DFT results

## LiAgO in F-43m, #216
PBE+D3(BJ) results
volume: 12.6 Å³/atom

## LiInS2 in P3m1
PET-MAD-S 1.6 (machine-learned potential) results
lowest optical phonon at the zone centre (negative if imaginary): 62.79 cm⁻¹

## Sr<sub>2</sub>MnS<sub>4</sub> in I4/mmm, #139, +3.6% isotropic strain within the (001) plane
DFT (PBEsol) results
net magnetic moment: 0.48 μB/atom

## CsRbSCl<sub>6</sub> in P4/nmm, #129
WC results
mean electron effective mass: 0.59 m_e

## WPt<sub>2</sub> in Immm, #71
DFT (PBEsol) results
density: 21.23 g/cm³
mean distance to the nearest neighbour: 2.718 Å
lattice constant a: 2.759 Å
lattice constant b: 3.940 Å
lattice constant c: 8.261 Å
mean distance from the W site to its 12 nearest neighbours: 2.762 Å

## ordered In<sub>0.25</sub>Al<sub>0.75</sub>P<sub>0.25</sub>As<sub>0.75</sub> in Pm, #6, ε_[001] = -1.6%, uniaxial
PET-OMat-S (machine-learned potential) results
energy relative to the unstrained cell: 1.800 meV/atom
uniaxial stress, positive in tension: -1.503 GPa

## MnFeP2Te6, sheet
HSE06 hybrid DFT results
calculated band gap: 0.00 eV

## ordered Mg<sub>0.5</sub>Cd<sub>0.5</sub>F<sub>2</sub> in Cmmm, #65, (010) biaxial strain, ε<sub>∥</sub> = +3%, ε<sub>⊥</sub> = 0
PET-OMAD-S (machine-learned potential) results
lowest optical phonon at the zone centre (negative if imaginary): 79.97 cm⁻¹

## BiSb<sub>3</sub>Se<sub>2</sub>Te<sub>4</sub> in Pm, #6
PBEsol+D3(BJ) results
remark: doubtful: it includes the strain energy of another functional's geometry
formation energy: -0.16 eV/atom

## FeB-type YNi, at a pressure of 5 GPa
PET-OMAD-S (machine-learned potential) results
volume: 18.2 Å³/atom
experiment: YNi (Pnma) at ambient pressure: volume = 20.34 Å³/atom (diffraction)

## VNbO<sub>4</sub> in Cmmm, #65
DFT (PBE) results
longest distance from V to its first shell of neighbours: 2.023 Å

## MgHfSi2O7 in C2, +2.4% biaxial strain in the (010) plane
DFT (PBEsol) results
calculated band gap: 4.68 eV

## paraelectric lithium tantalate, at a pressure of 16 GPa
DFT (PBE) results
mean electron effective mass: 0.68 m_e

## Sn<sub>5</sub>HfCr<sub>4</sub>O<sub>15</sub> in Cm, #8
PBE+U results
volume: 13.1 Å³/atom

## kyanite (Al<sub>2</sub>SiO<sub>5</sub>), ε_[001] = +3%, uniaxial
HSE06@PBE results
calculated smallest direct gap: 7.630 eV
experiment: unstrained Al2SiO5 (kyanite, P-1): band gap = 9.4 eV (300 K, normal-incidence specular reflectance)

## Cu<sub>2</sub>ZnO<sub>4</sub> in I4<sub>1</sub>/amd, #141, +1% isotropic strain within the (110) plane
DFT (PBE) results
lattice constant a: 5.495 Å
lattice constant c: 10.92 Å
density: 5.167 g/cm³
mean distance to the nearest neighbour: 1.881 Å
shortest distance from Cu to its first shell of neighbours: 1.862 Å
longest distance from Cu to its first shell of neighbours: 1.865 Å